Simulation summary

At the PBE+U level, Eu₂Ag₁₂As₇ (P-6) shows a net spin moment of 0.66 Bohr magnetons per atom. According to DFT-r2SCAN, aluminium phosphate (I-4) ((001)-plane biaxial strain: -1.5%) has a strain energy of 0.737 meV/atom and a half-trace of the in-plane stress tensor (compression negative) of -0.514 GPa. At the LAK level, TaGe (F-43m) shows an electronic density of states near the Fermi level (within about 0.2 eV) of 0.682 states/eV per atom and a ⟨v_F⟩ of 4.303 10⁵ m/s. At the PET-OMAD-S (machine-learned potential) level, BaHg₃ (Pm-3m) shows a heat of formation of -0.38 eV/atom. According to DFT-PBE, TiPtSi (F-43m) (-1% uniaxial strain parallel to [001]) has a lowest optical phonon frequency at Γ (imaginary shown as negative) of 248.1 cm^-1, a direction-averaged optical dielectric constant of 18.26 and a direction-averaged n(0) of 4.273. According to DFT-PBE, SiGe (I-4m2) has an average volume per atom of 17.3 Å^3/atom. At the HSEsol level, InBPAs (P3m1) shows a calculated band gap of 0.00 eV. According to HSEsol, TiSiC₂ (P6₃mc) (under 8 GPa pressure) has a calculated lowest direct bandgap of 1.583 eV. At the RPBE level, Sr₂ZrPbO₆ (Amm2) (under 2 GPa pressure) shows an average volume per atom of 15.4 Å^3/atom. At the DFT-r2SCAN level, molybdenum disilicide (Fm-3m) shows an electronic density of states near the Fermi level (within about 0.2 eV) of 0.736 states/eV per atom and a ⟨v_F⟩ of 4.588 10⁵ m/s. According to DFT-PBEsol, Ti₃Co₃GeSi₂ (P-62m) has a B_0 of 196 GPa. According to DFT-r2SCAN, ZrTi₂N₃ (P-3m1) has an electronic density of states near the Fermi level (within about 0.2 eV) of 0.359 states/eV per atom. At the DFT-PBE level, KLaTi₂O₆ (Amm2) (under 2 GPa pressure) shows a unit-cell parameter a of 7.857 Å, a lattice parameter b of 5.550 Å, a lattice constant c of 5.556 Å, a ρ of 5.068 g/cm^3, an average nearest-neighbour interatomic distance of 2.081 Å and a shortest O–neighbor distance in the first coordination shell of 1.914 Å. According to revPBE+D3(BJ), LuGaAl₂O₆ (R3) has a lowest optical phonon frequency at Γ (imaginary shown as negative) of 147.9 cm^-1. According to MACE-MPA-0 (machine-learned potential), Ir₄NiSi₁₀ (I4/m) has a stiffness matrix element C44 of 41.93 GPa. Experimentally, MgTe (P63mc) has a volume of 32.42 Å³/atom (diffraction). According to DFT-r2SCAN, wurtzite magnesium telluride (P6₃mc) has an average volume per atom of 33.8 Å^3/atom. At the DFT-r2SCAN level, ordered In₀.₂₅Sc₀.₇₅N (Pmm2) ((001)-plane biaxial strain: +1%) shows a unit-cell parameter a of 3.764 Å, a lattice parameter b of 4.598 Å, a lattice constant c of 6.394 Å, a ρ of 4.588 g/cm^3, an average nearest-neighbour interatomic distance of 2.137 Å and a shortest Sc–neighbor distance in the first coordination shell of 2.093 Å. At the DFT-PBE level, La₂FeTiO₆ (P4/mmm) (under 1.5 GPa pressure) shows a unit-cell parameter a of 5.576 Å, a lattice constant c of 3.901 Å, a ρ of 6.538 g/cm^3, an average nearest-neighbour interatomic distance of 2.106 Å, a shortest Fe–neighbor distance in the first coordination shell of 1.950 Å and a longest Fe–neighbour distance in the first coordination sphere of 2.010 Å. At the DFT-r2SCAN level, SnTe2O6 (Pa-3) shows an average volume per atom of 17.1 Å^3/atom. According to DFT-PBE, TmFe₁₂B₆ (R-3m) has an average volume per atom of 10.2 Å^3/atom. According to DFT-PBE, Cs₄GaVCl₁₂ (R-3m) (remark: doubtful: the gap is so narrow that the bands may be crossed or inverted) has a calculated lowest direct bandgap of 0.059 eV. At the DFT-PBE level, MnFe3Pd2Pt2 (P4mm) (-3.6% uniaxial strain along [001]) shows a ⟨ε_⊥⟩ of 1.524 %. At the PET-OMat-S (machine-learned potential) level, RuCo₂PtSi₈ (R3m) shows a B_0 of 150 GPa. At the DFT-PBEsol level, Zr₅Ge₃ (P6₃/mcm) shows an electronic density of states near the Fermi level (within about 0.4 eV) of 0.506 states/eV per atom. At the DFT (LDA) level, PbGeNAs (P3m1) shows an electronic density of states near the Fermi level (within about 0.2 eV) of 0.309 states/eV per atom. According to PBE0@PBE, HfSnS₄ (I-4) has a calculated lowest direct bandgap of 3.440 eV. According to DFT-PBE, B₂S₂Te (I4₁md) has a ρ of 4.151 g/cm^3, an average nearest-neighbour interatomic distance of 2.008 Å, a unit-cell parameter a of 6.252 Å, a lattice constant c of 8.735 Å and a mean B-site bond distance (CN = 4) of 2.040 Å. At the DFT-PBE level, PdPtNi₂ (P2/m) shows an electronic density of states near the Fermi level (within about 0.2 eV) of 1.558 states/eV per atom, a ⟨v_F⟩ of 2.540 10⁵ m/s, a spin polarization near E_F of -71.18 % and a maximum local spin moment of 0.846 μB. According to SevenNet-l3i5 (machine-learned potential), cubic cesium lead bromide (-0.8% uniaxial strain parallel to [111]) has a strain energy of 0.095 meV/atom and a uniaxial stress (+ tensile, − compressive) of -0.087 GPa. As measured, unstrained MnGa2Se4 (I-4) has an ordered moment of 4.8 μB (for Mn, neutron powder diffraction at 4.2 and 3 K). According to DFT (LDA), manganese gallium selenide (I-42m) ((001)-plane biaxial strain: -2.4%) has a maximum local spin moment of 4.571 μB. At the DFT-PBE level, ZrWO₂ (P-6) (under 2 GPa pressure) shows an electronic density of states near the Fermi level (within about 0.4 eV) of 0.571 states/eV per atom. Experimentally, LaNbO4 (C2/c) has an optical gap of 4.35 eV (from a fit that allows for excitons, at an unstated temperature, by diffuse reflectance, on a powder). At the GW (G0W0@PBE) level, LaNbO4 (P-4m2) shows a calculated band gap of 2.30 eV.